Compound & Symmetry & System & Functional & Remark & Result & experiment \\
\hline
AuTi & Pm-3m & with the lattice vectors of TiPt & TPSS & - & density of states N(E) averaged over approximately E$_{F}$ ± 0.2 eV 1.228 states/eV per atom; mean magnitude of the group velocity on the Fermi surface 2.993 10⁵ m/s; spin polarization ratio near the Fermi energy 21.79 %; maximum site-projected spin moment 0.581 μB & unstrained AuTi (orthorhombic Pmma): ordered moment 0.15 μB (for Ti, neutron diffraction) \\
O$_{4}$SnTi & Cmmm & - & DFT (PBE) & - & atomic volume 11.7 Å^3/atom & - \\
Fe$_{2}$NiPt & P4mm & uniaxially strained by +1% along [001] & DFT (PBEsol) & - & average Poisson strain -0.331 % & - \\
F$_{4}$KMnTl & I4mm & - & CHGNet 0.3.0+D3(BJ) (machine-learned potential) & - & minimum optical phonon frequency ω$_{min}$ at the Γ point (imaginary modes negative) 52.41 cm⁻¹ & - \\
CsRbHfI6 & F-43m & - & DFT (PBEsol) & doubtful & effective mass of electrons 0.90 mₑ & - \\
CaSrTi2O6 & Pmm2 & on the lattice of CaSrHf2O6 & DFT (PBE) & doubtful & directional harmonic mean hole mass ⟨1/m$_{h}$*⟩⁻¹ 1.823 mₑ & - \\
Mo$_{2}$SSe$_{3}$ & - & ultrathin sheet, under an in-plane biaxial strain of +0.8% & DFT (PBEsol) & - & effective mass of electrons 0.52 mₑ & - \\
CaSnS2 & R-3m & - & DFT (PBEsol) & without LO-TO splitting & top zone-centre optical mode 245 cm⁻¹ & - \\
HfSi$_{2}$Ta & R-3m & - & PET-OMat-S (machine-learned potential) & - & atomic volume 18.0 Å^3/atom & - \\
In2AlN2As & Pm & - & DFT (PBE) & doubtful: it includes the strain energy of another functional's geometry & formation energy per atom -0.06 eV/atom & - \\
TeY & F-43m & - & PET-OMAD-S (machine-learned potential) & - & atomic volume 38.7 Å^3/atom & TeY (Fm-3m): volume 28.30 Å³/atom (diffraction) \\
CsS$_{6}$W$_{2}$ & Fd-3m & - & LAK & doubtful: it includes the strain energy of another functional's geometry & formation energy per atom -0.55 eV/atom & - \\